Calculated properties

DFT-PBEsol gives RbZn<sub>2</sub>Cl<sub>5</sub> (space group C2, no. 5) an electron effective mass m* of 0.43 m_0.
evGW0@PBEsol gives C2H8ClNOPb (space group P-1) a computed E<sub>gap</sub> of 4.5 eV.
When C18H12N4 (P-1) is measured, the volume is 11.19 Å³/atom (295 K, diffraction). rVV10 predicts that C<sub>18</sub>H<sub>12</sub>N<sub>4</sub> (space group P-1, no. 2) has an atomic volume of 11 Å3/atom.
As measured, BaVS3 (P63/mmc) at ambient pressure has a volume of 22.06 Å³/atom (diffraction). DFT (r2SCAN) predicts that BaVS<sub>3</sub> (space group Pm-3m, no. 221) (at 2 GPa) (remark: doubtful) has an atomic volume of 21 Å3/atom.
DFT (r2SCAN) gives Cu<sub>2</sub>Se<sub>3</sub> (space group R-3m, no. 166) (remark: doubtful: it includes the strain energy of another functional's geometry) a ΔH<sub>f</sub> of 0.0 eV/atom.
GLLB-SC predicts that Sr4PBiS (space group I4mm) (at 1 GPa) has a computed minimum direct band gap of 1.835 eV.
DFT (r2SCAN) gives V<sub>5</sub>Pd (space group P4/mmm, no. 123) a DOS within ~0.2 eV of E<sub>F</sub> of 1.028 states/eV per atom.
OFR2 gives LiC<sub>2</sub>O<sub>2</sub> (space group C2/m, no. 12) a ΔH<sub>f</sub> of -1.1 eV/atom.
mBEEF predicts that BaLaFeRuO6 (space group P-421m) has a magnetization M of 0.7 μ_B/atom.
DFT (r2SCAN) gives B<sub>6</sub>PBi<sub>3</sub>Sb<sub>2</sub> (space group P3m1, no. 156) (+1.6% uniaxial strain along [1-100]) an atomic volume of 18 Å3/atom.
DFT-PBEsol predicts that Cs2Cu2ZrTe4 (space group C2) (remark: doubtful: it relaxed to a cell whose proportions differ from the given one's by over 8%) has an energy difference ΔE with respect to the C222 arrangement having 100% dissimilar-atom pairs of 119.7 meV atom⁻¹.
PET-OMAD-S (machine-learned potential) predicts that Pd<sub>5</sub>PbP (space group P4/mmm, no. 123) has an atomic volume of 16 Å3/atom.
HSE12 predicts that MgSc2O (space group R-3m) has an atomic volume of 17 Å3/atom.
SevenNet-0 (machine-learned potential) predicts that InGa4Al2As7 (space group R3m) has a c<sub>44</sub> of 20.99 GPa, a Poisson's ratio from the Hill-averaged bulk and shear moduli of 0.308, a hardness (Vickers, empirical estimate) of 3.797 GPa, a speed of sound (longitudinal, polycrystalline) of 4.388 km/s, a shear sound speed (polycrystalline) of 2.311 km/s and a Debye characteristic temperature from elastic data of 264.9 K.
DFT-PBEsol predicts that YSc<sub>4</sub>GaN<sub>6</sub> (space group P2/m, no. 10) (+1.5% uniaxial strain along [100]) (remark: doubtful: the gap is so narrow that the bands may be inverted) has a directionally averaged hole effective mass (harmonic mean) of 0.307 m_0.
DFT-PBEsol gives TiRhCoIn (space group I-4m2, no. 119) a magnetization M of 0.0 μ_B/atom.